{"compound": "AlCuZn", "space_group": "#40", "method": "PBEsol", "volume per atom [Å3/atom]": 13.3}
{"compound": "K4CdBi2", "space_group": "R-3m", "method": "r2SCAN", "volume per atom [Å3/atom]": 47.0}
{"compound": "Au3AgCs6I2", "space_group": "#107", "method": "PBEsol", "volume per atom [Å3/atom]": 40.1}
{"compound": "BiPtTe", "space_group": "#31", "system": "+1.6% uniaxial strain parallel to [001]", "method": "PET-OMAD-S (machine-learned potential)", "volume per atom [Å3/atom]": 26.0}
{"compound": "WTaGeSi3", "space_group": "#99", "system": "+1.6% equibiaxial strain in (100)", "method": "PET-MAD-S 1.6 (machine-learned potential)", "volume per atom [Å3/atom]": 14.6}
{"compound": "Cu3Pt2", "space_group": "#166", "method": "vdW-DF-C09", "volume per atom [Å3/atom]": 13.1}
{"compound": "CGSe (CuGaSe2)", "space_group": "#6", "system": "at 0.5 gigapascals", "method": "HSE06+D3(BJ)", "remark": "doubtful", "volume per atom [Å3/atom]": 19.7, "experiment": "CuGaSe2 (I-42d) at ambient pressure: volume = 21.76 Å³/atom (293 K, diffraction)"}
{"compound": "Ir2CaGe2", "space_group": "#69", "method": "r2SCAN", "volume per atom [Å3/atom]": 17.9}
{"compound": "Sc2TiSnN", "space_group": "P4/mmm", "method": "PBEsol", "volume per atom [Å3/atom]": 16.2}
{"compound": "ordered Mg0.2Zn0.8Se0.4Te0.6", "space_group": "#119", "system": "+2.4% uniaxial strain parallel to [001]", "method": "PBEsol", "volume per atom [Å3/atom]": 26.6}
{"compound": "Cd2SnGeAs4", "space_group": "I-4", "method": "PET-OMat-S (machine-learned potential)", "volume per atom [Å3/atom]": 28.0}
{"compound": "TeSe2", "space_group": "#5", "system": "-3% uniaxial strain parallel to [010]", "method": "r2SCAN+D3(BJ)", "volume per atom [Å3/atom]": 28.6}
{"compound": "lutetium sesquiselenide (Lu2Se3)", "space_group": "#167", "method": "r2SCAN+SOC", "volume per atom [Å3/atom]": 27.0}
{"compound": "CsNaS", "space_group": "P-6m2", "method": "vdW-DF3-opt1", "volume per atom [Å3/atom]": 31.1, "experiment": "CsNaS (P4/nmm): volume = 30.43 Å³/atom (diffraction)"}
{"compound": "zinc-blende CdSe", "space_group": "F-43m", "method": "WC", "volume per atom [Å3/atom]": 28.1, "experiment": "CdSe (P63mc): volume = 28.05 Å³/atom (diffraction)"}
{"compound": "VZnAgS2O2", "space_group": "#5", "method": "PET-OMAD-S (machine-learned potential)", "volume per atom [Å3/atom]": 18.3}